Simulation summary

rhombohedral Ga$_{4}$InP$_{3}$As$_{2}$ (space group R3m)
functional: DFT-LDA
hole effective mass (harmonic mean over directions): 0.133 m₀

Ta2WMo2C5 (space group P3m1), +1% biaxial strain in the (0001) plane
functional: DFT (PBE)
mean density of states in a window of roughly ±0.2 eV centred on E$_{F}$: 0.410 states/eV per atom

trigonal Mo$_{2}$S$_{3}$Se (space group P3m1)
functional: PBE+D3(BJ)
V/N: 18 Å³ per atom

InLu3O6 (space group Pm)
functional: SevenNet-0 (machine-learned potential)
remark: without LO-TO splitting
highest Γ-point phonon frequency: 614 cm-1

cubic YB$_{6}$ (space group Pm$\bar{3}$m)
functional: PBEsol+SOC
lowest ω$_{opt}$(Γ) (< 0 if imaginary): 107.0 cm-1

rhombohedral ZnPbS$_{2}$ (space group R$\bar{3}$m)
functional: MACE-MPA-0 (machine-learned potential)
elastic stiffness constant C$_{11}$: 75.26 GPa
elastic stiffness constant C$_{12}$: 72.91 GPa
elastic stiffness constant C$_{13}$: 51.75 GPa
elastic stiffness constant C$_{33}$: 119.5 GPa
elastic stiffness constant C$_{44}$: 24.90 GPa

Mn2NiGaN (space group P4/mmm)
functional: r2SCAN meta-GGA
mean density of states in a window of roughly ±0.2 eV centred on E$_{F}$: 0.635 states/eV per atom
spin polarization near the Fermi level: -17.37 %
max. atomic spin moment m$_{s}$: 2.843 μ_B

orthorhombic NbTaN$_{2}$ (space group Imm2), Imm2 atomic arrangement with 58% mixed pairs
functional: DFT-LDA
remark: doubtful: it includes the strain energy of another functional's geometry
formation energy: -1.6 eV per atom

Al4PSbAs2 (space group I-4), +0.8% biaxial strain in the (110) plane
functional: GFN1-xTB (tight binding)
V/N: 23 Å³ per atom

orthorhombic TaLiO$_{3}$ (space group Pnma)
functional: HSE06@PBE
calculated direct band gap: 4.479 eV
experiment: TaLiO3 (R3c): smallest direct gap 4.9 eV (298 K)

tetragonal AlGa$_{4}$As$_{5}$ (space group I$\bar{4}$m2)
functional: GFN1-xTB (tight binding)
lowest ω$_{opt}$(Γ) (< 0 if imaginary): 49.17 cm-1

orthorhombic Pb$_{4}$Bi$_{2}$Mn$_{2}$O$_{13}$ (space group Imm2)
functional: PBE+U
magnetic moment: 0.3 μB/atom

trigonal AlAuLu$_{2}$Se$_{5}$ (space group P3m1)
functional: DFT (PBEsol)
remark: doubtful: it includes the strain energy of another functional's geometry
formation energy: -1.1 eV per atom

rock salt ScN (space group Fm$\bar{3}$m), +2.4% [110] uniaxial strain
functional: PET-MAD-S 1.6 (machine-learned potential)
remark: without LO-TO splitting
highest Γ-point phonon frequency: 380 cm-1
experiment: ScN (Fm-3m): highest zone-centre phonon 340.7 cm⁻¹ (film, spectroscopic ellipsometry)

orthorhombic Zn$_{3}$Sn$_{2}$O$_{5}$ (space group Imm2)
functional: SevenNet-l3i5 (machine-learned potential)
bulk modulus B$_{0}$: 28 GPa

monoclinic InScO$_{3}$ (space group Cm)
functional: HSE06 hybrid DFT
calculated direct band gap: 3.865 eV

C49 HfSi$_{2}$
functional: rev-vdW-DF2
formation energy: -0.6 eV per atom

hexagonal SnC (space group P6$_{3}$mc)
functional: HSE06@PBE
calculated direct band gap: 1.587 eV

orthorhombic FeSe$_{2}$ (space group Pnnm), using the FeTe$_{2}$ cell parameters
functional: MS2
calculated band-gap energy: 0.0 eV
experiment: unstrained FeSe2 (orthorhombic, Pnnm): band gap 1.0 eV

monoclinic MoTiN$_{2}$O$_{2}$ (space group C2/m), +1% isotropic strain within the (010) plane
functional: PET-OMat-S (machine-learned potential)
total energy per atom referenced to zero strain: 2.094 meV per atom
mean biaxial stress (tension positive): 2.492 GPa

tetragonal GeSn$_{2}$N$_{4}$ (space group I$\bar{4}$2d), at p = 4 GPa
functional: HSE06@PBE
calculated direct band gap: 1.705 eV

rhombohedral AlInO$_{3}$ (space group R32)
functional: DFT (PBE)
electron band mass: 0.25 m₀

orthorhombic BiTaK$_{2}$O$_{6}$ (space group Amm2)
functional: DFT-LDA
remark: doubtful: it includes the strain energy of another functional's geometry
formation energy: -2.2 eV per atom

beta-Y$_{2}$Si$_{2}$O$_{7}$
functional: B3LYP
calculated direct band gap: 6.862 eV